DFT results

Pb2 Se1 Sn2 Te3 (space group P1, #1), neutral Se antisite on the Te site (site 1 of 3), periodic cell with 32 atoms by r²SCAN → computed largest E_g near the Fermi energy 0.404 eV, computed HOMO-LUMO gap 0.404 eV
V-Ni compound VNi3, slab model of the (10-10) surface, ≈8 Å thick, Ni → Co substitution at the outermost Ni sites by GGA-PBEsol (remark: doubtful) → average nearest-neighbor distance ⟨d_NN⟩ 2.402 Å, distance between the outermost atomic planes 6.874 Å, substituent–host NN distance in the slab 2.392 Å
zinc gallium aluminum sulfide ZnGaAlS4 (space group I-4, #82), Au on the Zn site, 1 out of 5 by HSE → computed largest E_g near the Fermi energy 2.376 eV, computed HOMO-LUMO gap 0.724 eV, cell spin magnetic moment 1 Bohr magnetons, largest local spin magnetic moment μ_spin 0.303 Bohr magnetons
Mg-La-Ag compound Mg3La4Ag (space group P4/mmm, #123), Pd on the Ag site, 1 out of 4 by r²SCAN → ΔE_sub -1.01 eV
Co-Au-In-Sn compound CoAu5InSn (space group Pm, #6) by HISS → density of states within about 0.4 eV of the Fermi energy 0.244 states/eV per atom, spin polarization near the Fermi level -2.56 %, largest local spin magnetic moment μ_spin 1.976 Bohr magnetons
W-Cr compound WCr8 (space group I4/mmm, #139) by PET-OMat-S (machine-learned potential) → lowest optical-branch frequency at the BZ center (negative for an imaginary mode) 139.6 1/cm
iron bismuth fluoride FeBi2F8 (space group C2/m, #12), (110) surface, 11.5 Å thick film by HISS → largest local spin magnetic moment μ_spin 3.615 Bohr magnetons
Mg-Fe-Rh-Pt compound MgFeRhPt (space group F-43m, #216), neutral Mg antisite on the Fe site, 32-atom cell, chemical potentials of the pure elements by r²SCAN → formation energy E_f -1.27 eV
Sc-Cu-Zn compound Sc3Cu2Zn (space group P-3m1, #164), neutral interstitial O atom, 36-atom cell, chemical potentials of the pure elements by SOGGA (remark: doubtful: it includes the strain energy of another functional's geometry) → formation energy E_f -4.29 eV
trimanganese dinitride (space group P4/mmm, #123) by GGA-PBEsol → density of states within about 0.4 eV of the Fermi energy 0.641 states/eV per atom, largest local spin magnetic moment μ_spin 2.442 Bohr magnetons; vs experimental value: Mn3N2 (I4/mmm): ordered moment 3.4 μB (for Mn, 11 K, neutron powder diffraction)
Ir3Co4 (space group P-1) by MACE-MPA-0 (machine-learned potential) (remark: without LO-TO splitting) → highest Γ-point phonon frequency 219 1/cm
hafnium tantalum boride HfTaB4 (space group P6/mmm, #191), neutral Hf antisite on the Ta site, 54-atom cell, chemical potentials of the pure elements by GAM (remark: doubtful: it includes the strain energy of another functional's geometry) → formation energy E_f -0.72 eV
lanthanum gold oxide LaAuO (space group P4/nmm, #129) by MACE-MPA-0+D3(BJ) (machine-learned potential) → C44 29.89 GPa, isotropic Poisson ratio (VRH) 0.335
Co-Ag-Cu compound CoAgCu (space group P2/m, #10) by r2SCAN+rVV10 → total magnetic moment per atom 0.63 μ_B/atom
Pt-Ag-Sn compound Pt6AgSn (space group P4/mmm, #123), Mg on the Ag site, 1 out of 4 by r²SCAN → density of states within about 0.4 eV of the Fermi energy 0.777 states/eV per atom
Bi1 Sb3 Se1 Te5, Mg on the Sb site (site 2 of 3) in a sheet, 1 out of 6 by GGA-PBEsol → computed largest E_g near the Fermi energy 0.729 eV, computed HOMO-LUMO gap 0.000 eV
(100) lanthanum monogermanide surface (space group Cmcm, #63), 11.3 Å thick film by HSE → E_vac − E_F 3.44 eV
Cd3 Mg1 Se1 Te3 (space group Pm, #6) by HSE → computed band-gap energy 1.51 eV
samarium nickel silicide SmNi2Si2 (space group I4/mmm, #139), (100) surface, 7.9 Å thick film by GGA-PBEsol → E_vac − E_F 3.90 eV
lanthanum nickel aluminum germanide La2Ni3AlGe4 (space group P-4m2, #115), Ga on the Ge site (site 1 of 3), Ga doping level: 25% by GGA-PBEsol → density of states within about 0.4 eV of the Fermi energy 0.470 states/eV per atom
Sr7CaSb2As2 (space group Imma), far pair by MS-PBEl (remark: doubtful: it includes the strain energy of another functional's geometry) → binding energy E_b of the defect pair (negative for attraction) -0.029 eV
ε-Fe5Al8, Pd on the Al site (12-fold site), 1 out of 16 by SevenNet-0 (machine-learned potential) → ΔE_sub -0.62 eV
Ir-Co compound IrCo2 (space group P-6m2, #187) by r²SCAN (remark: not the ground state; doubtful) → modulus of rigidity (Hill average) 107.7 GPa, Hill-averaged Young's modulus 284.1 GPa, C11 413.5 GPa, C12 223.8 GPa, C13 156.1 GPa, C33 452.2 GPa
magnesium cadmium mercury telluride Mg2CdHgTe4 (space group Amm2, #38), neutral interstitial Li atom, 32-atom cell, chemical potentials of the pure elements by GGA-PBEsol → formation energy E_f -0.29 eV